Calculated properties

[r2SCAN meta-GGA] SrRhSn intermetallic in #129, +3% strain applied along the [110] axis: a = 4.604 angstrom, cell length c = 7.401 angstrom, theoretical density = 6.549 g/cc, mean NN distance = 2.878 angstrom, distance from strontium to the closest atom in its first coordination shell = 3.263 angstrom, longest Sr–neighbour distance in the first coordination sphere = 3.440 angstrom
[DFT (PBEsol)] yttrium scandium indium nitride YSc2InN4 in #160: Hill shear modulus = 117.6 GPa, isotropic Young's modulus in the Voigt–Reuss–Hill (VRH) scheme = 292.9 GPa, C11 = 371.8 GPa, C12 = 110.7 GPa, C13 = 98.44 GPa
[PET-MAD-S 1.6 (machine-learned potential)] RbKCl2 in Fm-3m: longitudinal wave velocity of the polycrystalline aggregate = 3.395 km s⁻¹, polycrystalline transverse sound velocity = 1.800 km s⁻¹, Debye temperature ΘD from the average sound velocity = 195.8 K; vs experiment: K0.5Rb0.5Cl (alloy, rock salt, Fm-3m): longitudinal speed of sound = 3.393 km/s (300 K, Hill average from single-crystal constants, resonance), transverse speed of sound = 1.851 km/s (300 K, Hill average from single-crystal constants, resonance), Debye temperature = 191 K (300 K, from elastic constants, Hill average from single-crystal constants, resonance)
[MACE-MPA-0 (machine-learned potential)] Si2N2O in #9: mean atomic volume = 12 Å³ per atom; vs experiment: Si2N2O (Cmc21): volume = 11.81 Å³/atom (diffraction)
[PET-OMAD-S (machine-learned potential)] magnesium aluminum boride MgAl2B6 in #166: Hill shear modulus = 123.0 GPa, isotropic Young's modulus in the Voigt–Reuss–Hill (VRH) scheme = 294.0 GPa, Γ-point frequency of the computational cell's topmost phonon branch = 916.3 1/cm, mixing energy relative to AlB2 and MgB2 in the P6/mmm structure = -27.66 meV/atom, Poisson's ratio (Hill) = 0.195
[r2SCAN+D3(BJ)-ATM] magnesium indium zirconium nitride MgIn2ZrN4 in #121: me* = 0.33 m₀
[DFT (PBEsol)] MgTi2Cr intermetallic in #123: Debye temperature ΘD from the average sound velocity = 326.8 K
[HSE06 hybrid DFT] CdInAsTe in #160: calculated bandgap energy = 0.3 eV
[LAK] strontium calcium lead telluride Sr2CaPbTe4 in #10, +1% strain applied along the [001] axis: calculated minimum direct energy gap = 2.602 eV
[HSE06 hybrid DFT] ScInAl2N4 in C2/m, at 2 GPa: calculated minimum direct energy gap = 3.292 eV
[optB88-vdW] BaMn2Pb2 intermetallic in #69: magnetic moment = 1.5 Bohr magnetons per atom
[MACE-MPA-0+D3(BJ) (machine-learned potential)] molybdenum nitride MoN2 in #187, biaxial ε∥ = +0.75%, (0001) plane: E_strain = 1.467 meV/atom, avg. in-plane stress (+ = tension) = 3.250 GPa
[BEEF-vdW] HgGeS in #156, biaxial ε∥ = +2.4%, (0001) plane: E_strain = 4.555 meV/atom, avg. in-plane stress (+ = tension) = 1.010 GPa
[PET-OMat-S (machine-learned potential)] HfTiPd2W2 intermetallic in #44, +1.5% strain applied along the [010] axis (remark: without LO-TO splitting): ω_max(Γ) = 275 1/cm
[HSE06 hybrid DFT] calcium germanide CaGe in #63, biaxial ε∥ = -1.5%, (001) plane: calculated bandgap energy = 0.0 eV
[PBEsol on HSE06 bands with spin–orbit coupling] magnesium cadmium zinc oxide MgCdZn2O4 in #119: directionally averaged electron mobility at room temperature = 199.6 cm²/Vs, 300 K electron mobility parallel to the basal plane = 199.6 cm²/Vs, c-axis component of the electron mobility tensor at room temperature = 199.7 cm²/Vs, directionally averaged electron mobility in the plane of the applied strain at room temperature = 199.6 cm²/Vs, out-of-plane electron mobility at room temperature under in-plane strain = 199.7 cm²/Vs